According to r2SCAN, Zr3AsTe3 in No. 176 has an average volume per atom of 29.2 A^3/atom.

According to r2SCAN, antifluorite sodium oxide (spin-paired calculation) has an average volume per atom of 13.8 A^3/atom. Measurements on Na2O (Fm-3m) find a volume of 14.25 Å³/atom (diffraction).

At the HSE06 level, beta-zinc molybdate shows an average volume per atom of 11.0 A^3/atom. As measured, ZnMoO4 (P-1) has a volume of 14.27 Å³/atom (diffraction).

According to r2SCAN, Mn2FeIr in F-43m has an average volume per atom of 13.6 A^3/atom.

According to r2SCANh, IrVO5 in C2/c has an average volume per atom of 13.0 A^3/atom.

According to r2SCAN+rVV10, RbLaI4 in C2/c has an average volume per atom of 59.3 A^3/atom.

At the r2SCAN level, Pd3Se in No. 63 shows an average volume per atom of 16.7 A^3/atom.

According to HSEsol, Zn15Sn16BSb32 in P-4 has an average volume per atom of 30.7 A^3/atom.